Simulation summary

We ran HSE06 hybrid DFT on tetragonal NaCsO [P4/nmm] and found that its computed Eg (direct) is 3.10 eV.
We ran r2SCAN meta-GGA on triclinic MgNaSbO4 [P1] and found that its computed Eg (direct) is 3.65 eV.
We ran HSE06 hybrid DFT on trigonal Rb6B16N16Te3 [P312] and found that its computed Eg (direct) is 2.40 eV.
We ran HSE06 hybrid DFT on ThHfTe2F4 [P4mm] and found that its computed Eg (direct) is 2.17 eV.
We ran HSE06 hybrid DFT on orthorhombic InAcO3 [Pnma] and found that its computed Eg (direct) is 3.92 eV.
We ran HSE06 hybrid DFT on monoclinic Ra2SiS4 [P2_1/m] and found that its computed Eg (direct) is 4.28 eV.
When Sr3Sn4Se7 [Imm2] is calculated with HSE06 hybrid DFT, the computed Eg (direct) is 1.07 eV.
When Tl2ZnSe2 [P-4m2] is calculated with HSE06+D3, the computed Eg (direct) is 1.65 eV, the mass per unit volume is 8.13 g/cm3 and the ΔE vs. competing phases is 70 meV/atom.
When monoclinic TlGeCl2F [P2_1/m] is calculated with HSE06 hybrid DFT, the computed Eg (direct) is 3.79 eV.
We ran HSE06 hybrid DFT on LiSi2As3 [Cc] and found that its computed Eg (direct) is 1.45 eV.
When trigonal LiOH [P-3m1] is calculated with HSE06 hybrid DFT, the computed Eg (direct) is 5.87 eV.
We ran HSE06 hybrid DFT on tetragonal YNaNH [P4/mmm] and found that its computed Eg (direct) is 2.09 eV and its mass per unit volume is 3.78 g/cm3.
When Ag3PaTe4 [P-43m] is calculated with HSE06 hybrid DFT, the computed Eg (direct) is 1.28 eV.
When LiAlTe2 [I-42d] is calculated with HSE06 hybrid DFT, the computed Eg (direct) is 3.09 eV.
We ran HSE06 hybrid DFT on rhombohedral Cu3TlO2 [R-3m] and found that its computed Eg (direct) is 1.50 eV.
When monoclinic V2TaSbO10 [P2_1/c] is calculated with HSE06 hybrid DFT, the computed Eg (direct) is 4.13 eV.
Experimentally, Al2O3 (R-3c) has a band gap of 8.8 eV (α (sapphire)). We ran r2SCAN meta-GGA on alpha-Al2O3 [R-3c] and found that its computed Eg (direct) is 7.14 eV.
When hexagonal CaCsP [P6_3/mmc] is calculated with HSE06 hybrid DFT, the computed Eg (direct) is 1.07 eV.
When Sr3LaRhO6 [R-3c] is calculated with r2SCAN meta-GGA, the computed Eg (direct) is 2.35 eV.
We ran r2SCAN+U on Au2CrO6 [Ccce] and found that its computed Eg (direct) is 0.74 eV.
When hexagonal YGaO3 [P63cm] is calculated with HSE06 hybrid DFT, the computed Eg (direct) is 4.76 eV.
When hexagonal BaNaSb [P-62m] is calculated with HSE06 hybrid DFT, the computed Eg (direct) is 1.35 eV.
We ran HSE06 hybrid DFT on tetragonal MgKH2F [P4/mmm] and found that its computed Eg (direct) is 4.92 eV.
When trigonal Sc2O2Se [P-3m1] is calculated with HSE06 hybrid DFT, the computed Eg (direct) is 2.93 eV.
We ran HSE06 hybrid DFT on tetragonal BeCd3Te4 [I-42m] and found that its computed Eg (direct) is 2.00 eV.
In experiments on TaSbO4 (Pna21), the band gap is 3.7 eV (powder, diffuse reflectance). When monoclinic TaSbO4 [C2/c] is calculated with HSE06 hybrid DFT, the computed Eg (direct) is 3.54 eV.
When rhombohedral SnZnF6 [R-3] is calculated with HSE06 hybrid DFT, the computed Eg (direct) is 6.21 eV.
When cubic VYBa2O6 [Fm-3m] is calculated with r2SCAN meta-GGA, the computed Eg (direct) is 1.85 eV.
When monoclinic YCa2F7 [C2] is calculated with HSE06 hybrid DFT, the computed Eg (direct) is 9.42 eV.
We ran HSE06 hybrid DFT on Rb3MoO4(OH) [Cc] and found that its computed Eg (direct) is 4.77 eV.
When orthorhombic LuCs3As2 [Pccm] is calculated with HSE06 hybrid DFT, the computed Eg (direct) is 1.23 eV.
When tetragonal NbTa2Cl7 [I4/m] is calculated with HSE06 hybrid DFT, the computed Eg (direct) is 1.37 eV.